Calculated properties

## LaPt2SrZn2 (P-3m1)
DFT (r2SCAN) results
remark: without LO-TO splitting
highest optical phonon frequency at Γ: 188 cm⁻¹

## B3 calcia
DFT (LDA) results
remark: without LO-TO splitting
highest optical phonon frequency at Γ: 404 cm⁻¹
measured: CaO (Fm-3m): highest zone-centre phonon 311 cm⁻¹

## Al2As2InN (Immm)
DFT (PBEsol) results
remark: without LO-TO splitting
highest optical phonon frequency at Γ: 385 cm⁻¹

## NiTa (P4/nmm), -0.75% biaxial strain parallel to (001)
EAM (force field) results
remark: without LO-TO splitting
highest optical phonon frequency at Γ: 236 cm⁻¹

## CdSe3TeZn3 (Cm), +3% uniaxial deformation along [001]
DFT (PBEsol) results
remark: without LO-TO splitting
highest optical phonon frequency at Γ: 201 cm⁻¹

## O6P2Ra (P-31m)
DFT (r2SCAN) results
remark: without LO-TO splitting
highest optical phonon frequency at Γ: 911 cm⁻¹

## stannic chloride (SnCl4) (C2/c), pressure: 3 GPa
PET-MAD-S 1.6+D3(BJ) (machine-learned potential) results
remark: without LO-TO splitting
highest optical phonon frequency at Γ: 409 cm⁻¹

## Ni5SiAs (P4/mmm), +1% uniaxial strain along [001]
DFT (PBEsol) results
remark: without LO-TO splitting
highest optical phonon frequency at Γ: 327 cm⁻¹

## N2Zn2Zr (P-3m1), fixed Mg2ZrN2 cell
hybrid DFT (HSE06) results
remark: without LO-TO splitting
highest optical phonon frequency at Γ: 559 cm⁻¹

## Cd2Pb4Se5Te (P-3m1)
PET-MAD-S 1.6 (machine-learned potential) results
remark: without LO-TO splitting
highest optical phonon frequency at Γ: 155 cm⁻¹

## Ga2NP (P4/mmm), +2.4% biaxial strain parallel to (001)
DFT (PBEsol) results
remark: without LO-TO splitting
highest optical phonon frequency at Γ: 423 cm⁻¹

## Ca2Ir3Si (R-3m)
PET-MAD-S 1.6 (machine-learned potential) results
remark: without LO-TO splitting
highest optical phonon frequency at Γ: 276 cm⁻¹

## HfLu2O5 (C2/c)
DFT (r2SCAN) results
remark: without LO-TO splitting
highest optical phonon frequency at Γ: 722 cm⁻¹

## NiRuTiZn (Pmmm)
optPBE-vdW results
remark: without LO-TO splitting
highest optical phonon frequency at Γ: 258 cm⁻¹

## C54 titanium digermanide (Fddd), -1% biaxial strain parallel to (001)
PET-MAD-S 1.6 (machine-learned potential) results
remark: without LO-TO splitting
highest optical phonon frequency at Γ: 304 cm⁻¹

## Al3BP3Sb (P3m1)
PET-OMat-S (machine-learned potential) results
remark: without LO-TO splitting
highest optical phonon frequency at Γ: 585 cm⁻¹

## Cl2F2La2Se (R-3m), +1.2% uniaxial deformation along [1-100]
HSE06+D3(BJ) results
remark: without LO-TO splitting
highest optical phonon frequency at Γ: 329 cm⁻¹

## MgScY2 (P4mm)
DFT (PBEsol) results
remark: without LO-TO splitting
highest optical phonon frequency at Γ: 226 cm⁻¹

## Sr2PtPd3 (R-3m)
DFT (r2SCAN) results
remark: without LO-TO splitting
highest optical phonon frequency at Γ: 211 cm⁻¹

## L12 AgPt3 (Pm-3m), -0.8% uniaxial deformation along [001]
rVV10 results
remark: without LO-TO splitting
highest optical phonon frequency at Γ: 190 cm⁻¹

## Hf2S3Se (Pm), -0.75% biaxial strain in the (100) plane
rVV10 results
remark: without LO-TO splitting
highest optical phonon frequency at Γ: 314 cm⁻¹

## B4WZr (Immm)
DFT (PBEsol) results
remark: without LO-TO splitting
highest optical phonon frequency at Γ: 846 cm⁻¹

## zincblende mercuric telluride, -1.5% biaxial strain parallel to (001)
DFT (LDA) results
remark: without LO-TO splitting
highest optical phonon frequency at Γ: 122 cm⁻¹
measured: HgTe (zinc blende, F-43m): highest zone-centre phonon 116 cm⁻¹ (film, 1.5 K, resonant Raman scattering)

## Cu2HgSe2SiTe2 (C2)
DFT (LDA) results
remark: doubtful: differences from other cells or methods may come from unequal k-meshes, smearings or other settings; without LO-TO splitting
highest optical phonon frequency at Γ: 384 cm⁻¹